DFT results

formula & symmetry & system & functional & remark & result & expt. \\
\hline
YZr3Al8 & P3m1 & - & HSE06 & - & electronic density of states near the Fermi level (within about 0.4 eV) 0.311 states/eV per atom & - \\
BaRh2GeAs & I4mm & - & LDA & - & electronic density of states near the Fermi level (within about 0.2 eV) 0.478 states/eV per atom & - \\
Ti2NbCu & Fm-3m & - & AM05 & - & electronic density of states near the Fermi level (within about 0.2 eV) 0.906 states/eV per atom; average Fermi velocity 2.758 10⁵ m/s & - \\
Zr2VAl3 & R-3m & - & r2SCAN & - & lattice constant a 5.309 Å; unit-cell parameter c 13.06 Å; mass per unit volume 4.912 g/cm³; avg. NN distance r_NN 2.802 Å; shortest center-to-vertex distance in the V coordination polyhedron 2.662 Å; distance from vanadium to the furthest atom in its first coordination sphere 2.662 Å & - \\
SrCaZrPbO6 & R3 & +0.8% uniaxial strain along [1-100] & r²SCAN+rVV10 & - & theoretical band gap E_g 2.98 eV & - \\
MoOBr4 & P1 & - & r²SCAN+D3(BJ) & - & mass per unit volume 4.557 g/cm³; avg. NN distance r_NN 2.207 Å; mean nearest-neighbour (NN) separation for bromine 2.460 Å & - \\
rhombohedral indium(II) selenide & - & +1.5% uniaxial strain along [1-100] & HSE06+D3(BJ) & - & theoretical band gap E_g 1.04 eV & unstrained InSe (γ, R3m): band gap = 1.29 eV \\
NbMoPt4 & Pmmm & - & PET-MAD-S 1.6 (machine-learned potential) & - & bulk modulus K 225 GPa & - \\
CuAl2O4 & Fd-3m & - & PBEsol+D3 & doubtful: it includes the strain energy of another functional's geometry & formation energy from the elements -2.34 eV per atom & formation enthalpy = -1823 kJ/mol (298 K) \\
Ag3LuBr6 & R3 & - & PBEsol & - & lowest zone-center optical phonon frequency (negative if imaginary) 29.44 cm^-1; one-third of the trace of the high-frequency dielectric tensor 5.017; long-wavelength index of refraction (isotropic average) 2.240; n_e − n_o 0.005 & - \\
zinc monosulfide (ZnS) & R3m & +3% biaxial strain in the (0001) plane & Stillinger-Weber (force field) & without LO-TO splitting & ω_max(Γ) 461 cm^-1 & unstrained ZnS (F-43m): highest zone-centre phonon = 277.5 cm⁻¹ (16 K, Raman scattering) \\
GdTeSe2O & P4/nmm & - & PBEsol & - & lowest zone-center optical phonon frequency (negative if imaginary) 35.49 cm^-1 & - \\